{"formula": "CoPd5", "sg": "Cmmm, orthorhombic", "case": "at 5 GPa", "xc": "PET-OMat-S (machine-learned potential)", "atomic volume [Å3/atom]": 14.3}
{"formula": "V3B2", "sg": "P4/mbm, tetragonal", "case": "+1.6% biaxial strain in the (001) plane", "xc": "SevenNet-l3i5 (machine-learned potential)", "atomic volume [Å3/atom]": 10.1, "experiment": "unstrained V3B2 (P4/mbm): volume = 10.02 Å³/atom (diffraction)"}
{"formula": "dehydroxylated pyrophyllite (Al2Si4O11)", "xc": "rev-vdW-DF2", "atomic volume [Å3/atom]": 13.1, "experiment": "volume = 13.06 Å³/atom (diffraction)"}
{"formula": "Mn5Si2Al", "sg": "I4/mmm, tetragonal", "xc": "MACE-MPA-0 (machine-learned potential)", "atomic volume [Å3/atom]": 11.3}
{"formula": "ordered In0.25Ga0.75Te", "sg": "R3m, rhombohedral", "xc": "rev-vdW-DF2", "atomic volume [Å3/atom]": 32.1}
{"formula": "KLaHf2O6", "sg": "Amm2, orthorhombic", "xc": "PET-OMat-S (machine-learned potential)", "atomic volume [Å3/atom]": 14.1}
{"formula": "AlNiO3", "sg": "R3c, rhombohedral", "xc": "PBEsol", "atomic volume [Å3/atom]": 8.7}
{"formula": "FeCoC", "sg": "P2/m, monoclinic", "case": "spins parallel", "xc": "WC", "atomic volume [Å3/atom]": 9.1}
{"formula": "ordered Sn0.25Ge0.75O2", "sg": "C2/m, monoclinic", "case": "-2% uniaxial strain along [100]", "xc": "PET-OMAD-S+D3(BJ) (machine-learned potential)", "atomic volume [Å3/atom]": 9.9}
{"formula": "HfPd2In", "sg": "P4/mmm, tetragonal", "case": "+1.5% uniaxial strain along [100]", "xc": "r²SCAN", "atomic volume [Å3/atom]": 18.2}
{"formula": "hcp copper", "xc": "PET-MAD-S 1.6 (machine-learned potential)", "atomic volume [Å3/atom]": 11.5, "experiment": "Cu (Fm-3m): volume = 11.81 Å³/atom (diffraction)"}
{"formula": "Mo2NbSnS8", "sg": "Amm2", "xc": "HSE06+D3(BJ)", "atomic volume [Å3/atom]": 18.4}